Rb₃KCl₄F₄ (space group Amm2, orthorhombic) by DD-r2SCANH -> calculated band gap 6.87 eV
wurtzite GaN by r2SCAN -> lattice constant a 3.183 Å, lattice constant c 5.184 Å, density 6.114 g/cm³, mean distance to the nearest neighbour 1.946 Å, mean distance from N to its 4 nearest neighbours 1.947 Å [observed: a = 3.189, c = 5.186 Å (wurtzite, 298 K), density = 6.15 g/cm³ (wurtzite)]
Ga₃InPSb₃ (space group Cm, monoclinic) by r2SCAN (remark: without LO-TO splitting) -> highest zone-center phonon 246 cm-1
perovskite KZnF3 (space group Pm-3m), at 5 GPa by r2SCAN -> lowest optical phonon at the zone centre (negative if imaginary) 148.4 cm⁻¹
Zn₂Au₂Pd (space group R-3m, rhombohedral) by r2SCAN -> volume 15.5 Å³/atom
NbYO₄ (space group C2/m, monoclinic) by DD-PBE0 -> calculated band gap 5.64 eV [observed: NbYO4 (monoclinic fergusonite, C2/c): band gap = 4.55 eV (powder, UV-vis diffuse reflectance)]
KNa2P (space group Pmmn) by PBEsol -> lowest optical phonon at the zone centre (negative if imaginary) 48.17 cm⁻¹
Al₂ZnAgCa (space group Imm2, orthorhombic) by HSE12s+SOC -> calculated band gap 0.00 eV
spinel Mg₂GeO₄, P = 9 GPa by PBEsol -> lowest optical phonon at the zone centre (negative if imaginary) 212.3 cm⁻¹, mean lattice thermal conductivity at 300 K 47.22 W/(m K), mean lattice thermal conductivity at 300 K with a single isotope of each element 49.97 W/(m K)
B2 ZrRu by WC (remark: without LO-TO splitting) -> highest zone-center phonon 190 cm-1
Ga₅PAsSb₃ (space group R3m, rhombohedral), +0.8% equibiaxial strain in (10-10) by r2SCAN -> volume 26.1 Å³/atom
W2VS5Te (space group Cm) by rVV10 -> density of states within about 0.2 eV of the Fermi level 0.323 states/eV per atom, spin polarisation near the Fermi level -3.33 %, largest spin moment on one atom 0.443 μB
TiCu2Al (space group Fm-3m) by AM05 -> volume 13.2 Å³/atom [observed: volume = 13.66 Å³/atom (diffraction)]
Al3P2As (space group C222), at 1.5 GPa by HSE06 -> calculated smallest direct gap 2.152 eV
Zn₂Au₂Ba (space group I4/mmm, tetragonal) by r2SCAN+SOC -> formation energy -0.55 eV/atom
Ni₃Rh₂ (space group Immm, orthorhombic), -0.5% equibiaxial strain in (100) by HSE03 -> calculated band gap 0.00 eV
In₆As₅N (space group P31m, trigonal), -0.5% equibiaxial strain in (10-10) by PBEsol -> energy relative to the unstrained cell 0.399 meV/atom, mean in-plane stress, positive in tension -0.532 GPa
Cd7S4Se3 (space group R3m) by r2SCAN+D4 -> volume 26.5 Å³/atom
Al₂GaCuCa (space group I4mm, tetragonal) by HSE06 (remark: without LO-TO splitting) -> highest zone-center phonon 279 cm-1
BaCuIn (space group P-6m2) by PET-MAD-S 1.6 (machine-learned potential) -> shear modulus (Hill average) 8.33 GPa, Young's modulus (Hill average) 23.25 GPa, elastic constant C11 50.64 GPa, elastic constant C12 42.60 GPa, elastic constant C13 30.77 GPa, elastic constant C33 38.77 GPa
WOCl4 (space group P-1) by HSE06+D3(BJ) (remark: without LO-TO splitting) -> highest zone-center phonon 1084 cm-1
cubic NiIrSr₂O₆ by LDA -> volume 11.5 Å³/atom
delafossite AlAgO₂ (space group R-3m, rhombohedral) by r2SCAN+D3(BJ) (remark: doubtful: it includes the strain energy of another functional's geometry) -> formation energy -2.26 eV/atom
In₃AgLa₂ (space group P3m1, trigonal), P = 3 GPa by PET-MAD-S 1.6 (machine-learned potential) -> volume 25.8 Å³/atom
Pd₃Ca₂Si (space group R-3m, rhombohedral), -1% equibiaxial strain in (11-20) by PET-OMat-S (machine-learned potential) (remark: without LO-TO splitting) -> highest zone-center phonon 276 cm-1
K2InBiCl6 (space group R3), +3.38% shear strain between [11-20] and [0001] by DD-r2SCANH -> calculated band gap 4.14 eV
gamma-Mg₂SiO₄, ε_[111] = -3%, uniaxial by LDA -> energy relative to the unstrained cell 8.834 meV/atom, uniaxial stress, positive in tension -9.883 GPa
LaCo2B2 (space group I4/mmm), at 6 GPa by r2SCAN -> density of states within about 0.2 eV of the Fermi level 0.397 states/eV per atom, Drude plasma energy (mean over directions) 3.964 eV, Drude plasma energy (in the basal plane) 3.641 eV, Drude plasma energy (along c) 4.542 eV, resistivity times mean free path, ρλ (mean over directions) 14.18 10⁻¹⁶ Ω m², resistivity times mean free path, ρλ (in the basal plane) 16.43 10⁻¹⁶ Ω m²
AlGa₃Zn₂O₈ (space group R-3m, rhombohedral) by PBEsol -> volume 10.1 Å³/atom
Ni₂Ta (space group Fd-3m, cubic) by r2SCAN+rVV10 -> formation energy -0.22 eV/atom
CrB-type NiB, strained +2.25% in shear between [100] and [010] by MACE-MPA-0 (machine-learned potential) -> energy relative to the unstrained cell 1.555 meV/atom, shear stress 2.782 GPa
LaSr (space group P4/nmm, tetragonal) by PBEsol -> volume 41.9 Å³/atom